Task: estimate the PBE+U result for LiMnPO4 [P-421m] (remark: not the ground state).
Answer: largest spin moment on one atom 4.061 μB
In experiments on LiMnPO4 (olivine, Pnma), the ordered moment is 4.29 μB (for Mn).

Q: What does rSCAN give for La2FeAlO6 [R-3] (+1.6% biaxial strain in the (0001) plane) (remark: doubtful: the cells may be in different spin or electronic states, so their differences needn't come from the stated change)?
A: The largest spin moment on one atom is 4.090 μB.